Calculations on GaP (under biaxial strain of -0.75% in the (001) plane) with PBEsol0 yield a theoretical band gap of 2.8 eV. Experiment gives unstrained GaP (F-43m) a band gap of 2.26 eV (300 K).
With HSE06@PBE, we obtain for cubic BN (F-43m) (+2.4% [001] uniaxial strain) a theoretical smallest direct gap of 10.39 eV. Experimentally, BN (hexagonal (layered), P63/mmc) has a smallest direct gap of 6.42 eV (film, 300 K, photocurrent excitation spectroscopy).